DFT results

formula, space group, system, method, remark, result, experimental value
clean (0001) surface of ruthenium, -, "reaction C2H5O* + H2 → EtOH + H* at a full inhibitor layer of ethanol (bound by EtOH → C2H5O* + ½ H2; 5.7 per nm²), 1.57 nm² cell", rev-vdW-DF2//r²SCAN+rVV10, r2SCAN+rVV10 missed its lab check on layers' densities and losses; a barrierless path may exist; a higher saddle may lie on the way, energy of the transition state with respect to the separated reactants 0.13 eV; largest barrier from a minimum on the path itself 1.09 eV, -
bare C54-TiSi2(001), -, "surface Ti atom (bonded to 8 Si, and to Cl of the adsorbate; level with the adsorbate-free surface's top heavy atom; one of 2 alike) beside reacted TiCl4 (split into Cl3Ti (on Si and Ti) and Cl (on Ti)), coverage 0.64 per nm²", r²SCAN ΔSCF on r²SCAN+rVV10 geometries, "its lab check passed, but had no case like this; the thin slab distorts; the surface is metastable, as it has a lower form; its calibration, in a metal, may not carry over; other products may be lower", Ti 2p3/2 core-level binding energy relative to E_F (calibrated against one experimental peak) 454.08 eV, -
PdNb₂S₆, "C2/m, no. 12", "r2SCAN structure, axes b < c < a", r²SCAN + spin-orbit coupling + Boltzmann transport with a constant relaxation time, "the same calculation in r2SCAN missed its lab check on Hall coefficients for a constant mean free path; without dispersion, so weakly bound layers or chains may lie too far apart; it has a gap, or nearly one, in some functional, so may be no metal; the mean Hall coefficient's sign depends on the scattering that is assumed; so anisotropic that a polycrystal's value can lie far from the mean; numerically unsure, as it hardly conducts in one direction", "295 K ordinary Hall coeff. (low field, avg. over directions, − for electrons, + for holes) 35.5 ×10⁻¹⁰ m³/C", -
alpha-Si3N4, P31c, "Li on Si's site, on the 6c site with 4 N neighbours at a mean 1.74 Å", DD-RSH-CAM, -, acceptor ionization energy (0/−1) 1.67 eV; (0/−1) thermodynamic transition level below the conduction band edge 5.58 eV; (−1/−3) thermodynamic transition level above the valence band edge 3.41 eV; (−1/−3) thermodynamic transition level below the conduction band edge 3.84 eV, -
clean (111) surface of copper, -, "reaction [C11H19O2]* + Hf(NMe2)4 → NMe2* + [C11H19O2]Hf(NMe2)3* (Hf(NMe2)4 = tetrakis(dimethylamido)hafnium) at a full inhibitor layer of 2,2,6,6-tetramethyl-3,5-heptanedione (enol) (bound by Hthd → C11H19O2* + ½ H2; 1.3 per nm²), 1.48 nm² cell", optB88-vdW//r²SCAN+rVV10, "not checked against measurements; a product has no bond to the surface, and might desorb", reaction energy from the separated reactants to the adsorbed products -2.31 eV, -
SiH₄/Mo₅Si₃(110) (Si-terminated), -, -, r²SCAN+rVV10//rev-vdW-DF2, "the same calculation in rev-vdW-DF2 missed its lab check on binding energies; some starts fell apart, so it may be short-lived", free energy of adsorption with harmonic vibrational contributions at 200 °C and 10 Pa -0.12 eV; free energy of adsorption with harmonic vibrational contributions at 300 °C and 10 Pa 0.11 eV; free energy of adsorption with harmonic vibrational contributions at 400 °C and 10 Pa 0.34 eV, -
bond scission of adsorbed Ti(CH₃)₂Cl₂ that gives Ti(CH₃)Cl₂* and CH₃* on the Al-terminated (110) surface of Al₃Ti, -, -, harmonic transition-state theory on r²SCAN+rVV10//rev-vdW-DF2, the same calculation in rev-vdW-DF2 missed its lab check on barriers; may include the slab's own magnetism; the saddle has no imaginary mode on a rigid slab, "log10 of the site-normalized backward rate constant in s⁻¹ at unit coverages, 300 °C 9.7", -
amorphous InGaZnO4 of low density (5.24 g/cm³), -, "O atom (bonded to 2 Ga and 1 Zn; 3.54 Å from the defect) at an O vacancy holding one H (charge -1; as H on metal; the missing O was bonded to 1 In and 2 Zn; nearest metals Zn at 1.9 Å, In at 2.4 Å, Zn at 2.8 Å, Ga at 3.2 Å and Ga at 3.4 Å)", r2SCAN, "such values missed their lab check; a learned potential made the glass; metals trap two of the electrons, and in HSE06 such forms are almost never as stable as charge +1", ¹⁷O quadrupolar coupling constant C_Q 5.40 MHz; quadrupolar asymmetry parameter η_Q 0.21, -
Si₀.₅Ge₀.₅(100)-(2×1) slab whose dimer atoms each carry one H, -, "C atom (in CH3; bonded to 3 H, and to Si of the surface) of reacted GaMe3 (split into C2H6Ga (on Ge) and CH3 (on Si)), coverage 0.82 per nm²", r²SCAN ΔSCF on r²SCAN+rVV10 geometries, "its lab check passed, but had no case like this; one random arrangement of the alloy; other products may be lower", "C 1s core ionization energy (relative to the vacuum level of the surface with no adsorbate, calibrated using one experimental peak) 289.07 eV", -
bare RuAl(110) surface, -, "surface Ru atom (bonded to 6 Al and 4 Ru, and to Xe of the adsorbate; level with the adsorbate-free surface's top heavy atom) beside reacted XeF2 (split into Xe (on Ru), F (on Al) and F (on Al and Ru)), coverage 1.00 per nm²", r²SCAN ΔSCF on r²SCAN+rVV10 geometries, "its lab check passed, but had no case like this; other products may be lower", "binding energy offset of the ruthenium 3d5/2 photoemission peak from the substrate's own peak -0.09 eV; Ru 3d5/2 core-level shift excluding final-state screening, relative to the same line of the substrate 0.00 eV; final-state (screening) contribution to the Ru 3d5/2 binding energy shift from the substrate line -0.09 eV", -
the reaction SiCl3OC(CH3)(CHC(CH3)(O))* → SiCl2OC(CH3)(CHC(CH3)(O))* + Cl* on Si-terminated MnP-type RhSi(011) (axes b < a < c), -, -, rev-vdW-DF2, -, "r(Si···Cl) of the scissile bond in the transition structure 2.27 angstrom; transition-state imaginary-mode wavenumber with immobile slab atoms, sign dropped 104 cm⁻¹; transition-state net Bader charge of the adsorbate -1.63 e; ZPE difference between transition state and initial state -0.02 eV", -
the gas-phase dissociative electron attachment e⁻ + MoF2(OH) → MoF(OH) + F⁻, -, -, r²SCAN-D4//ωB97X-D3(BJ), not checked against measurements, thermochemical threshold E_th(0 K) 2.25 eV, -
Ir, Fm-3m, "interstitial C at the 1/2⟨110⟩ edge dislocation, Burgers vector 1/2⟨110⟩, line along ⟨112⟩, glide plane (111), one defect per 9.4 Å of line", PBEsol, -, "shortest bond length of C at the dislocation core 1.98 angstrom; Löwdin Q(C), core site -0.66 e; distance from the dislocation core center to the most stable site 3.6 angstrom; Voronoi excess volume of its most favourable core site before segregation 6.4 %", -
D022 Pd₃Nb, "I4/mmm, no. 139", -, RPBE, -, cell parameter a 3.958 angstrom; lattice constant c 8.135 angstrom, "a = 3.87, c = 7.96 Å (diffraction)"
2H-molybdenum ditelluride, "P6₃/mmc, no. 194", Ti dopant on a Mo site, r²SCAN+rVV10 with HSE06 band edges, a further charge may be stable; this method missed its lab check, maximum stable charge state 0.00 e; lowest charge state that is stable -2 e, -
Y-doped polar orthorhombic Hf₀.₅Zr₀.₅O₂ (Pca2₁) with Y on 12.5% of cation sites and charge-compensating vacancies on 3.12% of O sites, -, "(001) film at -2% biaxial strain, one quasi-random Hf14Zr14Y4O62 cell", PBEsol, not checked against measurements, a-axis lattice constant 5.141 angstrom; lattice constant b 4.971 angstrom; c 5.190 angstrom, -